Computed values

Calculations on AgAs4Ba4Li3 [#44] with r2SCAN+rVV10 yield an E_f of -1.13 eV atom⁻¹.
With r2SCAN, we obtain for ZrAgGa2 [P4/mmm] (+1.5% biaxial strain in the (001) plane) a lattice parameter a of 4.276 angstrom, a cell length c of 3.892 angstrom, a ρ_calc of 7.900 g/cm^3, a mean nearest-neighbour distance of 2.891 angstrom, a shortest Ag–X distance (X in the first shell) of 2.891 angstrom and a longest center-to-vertex distance in the Ag coordination polyhedron of 3.023 angstrom.
With r2SCAN, we obtain for FNa3Te [#221] (under 2 GPa pressure) a V/N of 19.3 Å³ per atom.
With PBEsol, we obtain for GdHO [#129] a G_VRH of 90.53 GPa, an aggregate Young's modulus Y (VRH) of 223.7 GPa, a second-order elastic constant C11 of 299.4 GPa, a second-order elastic constant C12 of 63.80 GPa, a second-order elastic constant C13 of 80.80 GPa and a second-order elastic constant C33 of 225.8 GPa.
With HSE06, we obtain for AuIrTi4 [#123] a density of states N(E) averaged over approximately E_F ± 0.2 eV of 0.293 states/eV per atom, a G_VRH of 92.58 GPa, an aggregate Young's modulus Y (VRH) of 235.8 GPa, a second-order elastic constant C11 of 318.8 GPa, a second-order elastic constant C12 of 90.68 GPa and a second-order elastic constant C13 of 136.3 GPa.
With PET-MAD-S 1.6 (machine-learned potential), we obtain for BaRa2PbF8 [P4/mmm] an E_f of -3.76 eV atom⁻¹.
Calculations on mazorite (Ba3O8P2) (+6.75% shear, axes [1-100] and [11-20]) with GLLB-SC yield a calculated E_g^dir of 9.395 eV.
Calculations on In3Ga2Tl2P7 [R3m] with MS2 (remark: doubtful: it includes the strain energy of another functional's geometry) yield an E_f of -0.09 eV atom⁻¹.
With PBEsol, we obtain for AgGeY [#186] a lattice parameter a of 4.436 angstrom, a cell length c of 7.170 angstrom, a ρ_calc of 7.322 g/cm^3 and a mean nearest-neighbour distance of 2.736 angstrom.
With optB88-vdW, we obtain for Cd3S3SeTeZn2 [#8] (remark: doubtful: it includes the strain energy of another functional's geometry) a formation energy referenced to the Imm2 phases of Cd3Zn2Se4Te and Cd3Zn2S4Te of 0.984 meV per atom.
With WC, we obtain for L12 Pt3Ti [#221] (under uniaxial strain of +2% in the [111] direction, other dimensions fixed) a calculated E_gap of 0.00 eV.
Calculations on CaIn2O4 [#63] with PBEsol (remark: without LO-TO splitting) yield an ω_max(Γ) of 611 cm⁻¹.
Calculations on Ca2IrLaSr [#123] with PBEsol yield a lowest optical phonon frequency at Γ (imaginary shown as negative) of 51.25 cm⁻¹.
With r2SCAN, we obtain for GeOSc4Se2 [#10] a V/N of 18.2 Å³ per atom.
With PBEsol, we obtain for ordered Sc0.25Al0.75N [#156] (under biaxial strain of +0.5% in the (0001) plane) a strain energy per atom of 0.556 meV per atom and a mean in-plane stress σ_∥ (positive = tensile) of 1.663 GPa.
Calculations on Ag2Au2La [#71] with LDA yield a calculated E_gap of 0.00 eV.
Calculations on F6HgLiNa [#149] with SevenNet-0 (machine-learned potential) (remark: doubtful: it relaxed to a cell whose proportions differ from the given one's by over 8%) yield a V/N of 13.3 Å³ per atom.
Calculations on Ca2CdC3N6 [C2/m] with rSCAN (remark: doubtful: it includes the strain energy of another functional's geometry) yield a formation energy referenced to the R-3m phases of CdCN2 and CaCN2 of 0.808 meV per atom.
Calculations on AlCu2InNi2Ti2 [#115] with r2SCAN yield a room-temperature resistivity of 35.4 μΩ cm.
With rVV10, we obtain for Ge2Mg3O6Zn [#6] an E_f of -2.03 eV atom⁻¹.
With PET-MAD-S 1.6 (machine-learned potential), we obtain for CsRbAg2S2 [P4mm] a bulk modulus of 24 GPa.
Calculations on Cl6CsPbTl [#149] with PBEsol (remark: without LO-TO splitting) yield an ω_max(Γ) of 236 cm⁻¹.
With SG4, we obtain for CTa2 [#162] a V/N of 13.6 Å³ per atom. In the lab, CTa2 (P-3m1) shows a volume of 13.77 Å³/atom (293 K, diffraction).
With AM05, we obtain for CdO6Ta2 [#44] an E_f of -2.47 eV atom⁻¹.